Simulation summary

At the r²SCAN level, CrNiB (space group Cmcm) (NM calculation) shows a shear modulus μ of 158 GPa and an E-modulus of 398 GPa.
At the HSE level, BaPtTe (space group P213) shows a theoretical lowest direct bandgap of 0.85 eV.
According to r2SCAN+U, LiCdWF8 (space group I-4) has a largest site-resolved magnetic moment of 0.50 μB and an energy change from FM to the most stable non-FM ordering of 0.0 meV per magnetic atom.
According to r²SCAN, K2PtBr4 (space group P4/mmm) has a high-frequency dielectric constant ε∞ (r2SCAN) of 3.03.
At the GGA-PBE level, Ca9Ag (space group Cmcm) shows a ρ_calc of 1.99 g/cm^3, a signed distance to the hull of all other phases (positive above) of 6 meV atom⁻¹, a cohesive energy per atom of 2.04 eV atom⁻¹ and a D(EF) of 1.28 per eV per atom.
According to r²SCAN, Sr6Au2Pb (space group Immm) has a heat of formation of -0.6 eV atom⁻¹.
Experimentally, PbSnO3 (Fd-3m) has a volume of 15.39 Å³/atom (diffraction). According to r²SCAN, PbSnO3 (space group R-3) has a volume per atom of 17 Å³ per atom.
At the r²SCAN level, RaAg3(PO4)2 (space group C2/m) shows a ρ_calc of 6.28 g/cm^3, a signed distance to the hull of all other phases (positive above) of 49 meV atom⁻¹ and a cohesive energy per atom of 4.65 eV atom⁻¹.
According to r²SCAN, NbIr (space group Pnma) has a net magnetization of 0.0 Bohr magnetons per atom.
According to r²SCAN, La2CoCuI (space group P-6m2) has a heat of formation of -0.6 eV atom⁻¹.
In the lab, K2MnSe2 (Ibam) shows a volume of 30.44 Å³/atom (diffraction). At the HSE level, K2MnSe2 (space group Ibam) shows a volume per atom of 31 Å³ per atom.
At the r2SCAN+D4 level, alpha-Se2Br2 shows a net magnetization of 0.0 Bohr magnetons per atom.
According to r2SCAN+U, CsKVF7 (space group Cmme) has a mass of F2 liberated in step 1 per unit mass of starting material of 5.3 %.
According to r²SCAN, Sr3Ca4Al7 (space group R-3m) has a signed distance to the hull of all other phases (positive above) of 36 meV atom⁻¹.
In the lab, CrB4 (Immm) shows a volume of 7.45 Å³/atom (diffraction). According to r²SCAN, CrB4 (space group Immm) has a volume per atom of 7 Å³ per atom.
According to r2SCAN+U, mullite-type Bi2Fe2Al2O9 has a heat of formation of -2.2 eV atom⁻¹.
At the r²SCAN level, MgNiPdIn (space group F-43m) shows a net magnetization of 0.0 Bohr magnetons per atom.
According to r2SCAN+rVV10, Y2Te3 (space group C2/m) has a ρ_calc of 5.39 g/cm^3 and a cohesive energy per atom of 4.87 eV atom⁻¹.
In the lab, Bi2O3 (P21/c) shows a volume of 16.47 Å³/atom (diffraction). At the r²SCAN level, alpha-Bi2O3 (space group P21/c) shows a volume per atom of 17 Å³ per atom.
At the r2SCAN+rVV10 level, TlAl3Te5 (space group Cmc21) shows a net magnetization of 0.0 Bohr magnetons per atom.
According to r2SCAN+U+rVV10, tetragonal PbVO3 has a heat of formation of -2.1 eV atom⁻¹.
At the r2SCAN+rVV10 level, CrTiO3 (space group R-3) shows a heat of formation of -2.8 eV atom⁻¹.
At the r²SCAN level, MnNi2Pt (space group P4/mmm) shows a ρ_calc of 12.15 g/cm^3, a signed distance to the hull of all other phases (positive above) of 22 meV atom⁻¹, a cohesive energy per atom of 4.91 eV atom⁻¹ and a D(EF) of 0.47 per eV per atom.
According to r²SCAN, Sc2Al (space group I4/mcm) has a largest site-resolved magnetic moment of 0.31 μB, a volume magnetization μ0M of 0.21 T, an absolute spin polarisation at the Fermi level of 23 % and an energy change from FM to the most stable non-FM ordering of 14 meV per magnetic atom.